DFT results

formula & space group & system & theory & remark & result & experiment \\
\hline
Pd2Ag7Cu3Sn4 & Pm & -1.2% uniaxial strain along [001] & PBEsol & - & maximum distance from Pd to its first-shell neighbors 3.086 Å; average lateral strain 0.464 % & - \\
ordered Si$_{0.5}$Ge$_{2.5}$N$_{4}$ & I$\bar{4}$ & (001)-plane biaxial strain: +1% & PBE & - & calculated VBM–CBM gap 1.86 eV & - \\
Sn$_{2}$InCuO$_{6}$ & Pmm2 & uniaxial strain ε = -1.2% along [001] & HSE03 & - & calculated VBM–CBM gap 0.00 eV & - \\
K$_{3}$Cl$_{2}$Br & P$\bar{3}$m1 & (0001) plane strained biaxially by +2%, remaining dimensions unchanged & PBE & - & directional harmonic mean hole mass ⟨1/m$_{h}$*⟩⁻¹ 1.485 m0 & - \\
ordered W$_{0.5}$Mo$_{0.5}$ & R$\bar{3}$m & under 3 GPa pressure & SevenNet-l3i5 (machine-learned potential) & doubtful: it relaxed to a cell whose proportions differ from the given one's by over 8%; without LO-TO splitting & highest Γ-point phonon frequency 174 cm⁻¹ & - \\
α-tin selenide & Pnma & shear strain of +1.5% between the [001] and [100] directions & HSE06 & - & calculated lowest direct bandgap 1.147 eV & unstrained SnSe (orthorhombic layered Pmcn, Pnma): smallest direct gap = 1.05 eV (300 K, polarised white-light reflection/transmission) \\
Sn$_{3}$SSe$_{4}$Te & P3m1 & - & LDA & doubtful: it includes the strain energy of another functional's geometry & E$_{form}$ -0.33 eV per atom & - \\
MgCd5Se3Te3 & P3m1 & - & PBEsol & - & compression modulus 44 GPa & - \\
tungsten phosphide & P$\bar{6}$m2 & (0001)-plane biaxial strain: -1.5% & WC & - & calculated VBM–CBM gap 0.00 eV & unstrained WP (Pnma): band gap = 0 eV (a metal, no gap) \\
HfZr$_{2}$O$_{6}$ & Immm & - & SevenNet-l3i5 (machine-learned potential) & - & average volume per atom 11.2 Å3/atom & - \\
LiCuS & P63/mmc & +3% biaxial strain in the (0001) plane, other dimensions held & r2SCAN & - & directional harmonic mean hole mass ⟨1/m$_{h}$*⟩⁻¹ 0.347 m0; strain energy 19.75 meV atom⁻¹; average in-plane stress (σ$_{xx}$ + σ$_{yy}$)/2 (tensile > 0) 6.577 GPa & - \\
BiTl$_{2}$SbTe$_{4}$ & C2/m & - & PET-MAD-S 1.6 (machine-learned potential) & - & average volume per atom 35.0 Å3/atom & - \\
NbTaCN & P3m1 & (11$\bar{2}$0)-plane biaxial strain: +2.4% & PBE & - & DOS near E$_{F}$ (about ±0.2 eV) 0.600 states/eV per atom & - \\
Ni2SSe & P4mm & - & MACE-MPA-0 (machine-learned potential) & doubtful: it includes the strain energy of another functional's geometry & E$_{form}$ -0.25 eV per atom & - \\
3C-silicon carbide & F$\bar{4}$3m & (001)-plane biaxial strain: -0.5% & SCAN & - & calculated lowest direct bandgap 5.052 eV & unstrained SiC (3C, F-43m): smallest direct gap = 6.0 eV (298 K) \\
klockmannite CuSe & P63/mmc & - & r2SCAN & - & DOS near E$_{F}$ (about ±0.4 eV) 0.322 states/eV per atom & - \\